Ca$_{4}$Bi$_{6}$O$_{13}$ [#38], under 20 GPa
functional: DD-r2SCANH
computed VBM–CBM gap: 3.14 eV
measured: Ca4Bi6O13 (Amm2) at ambient pressure: band gap 2.82 eV (powder, diffuse reflectance)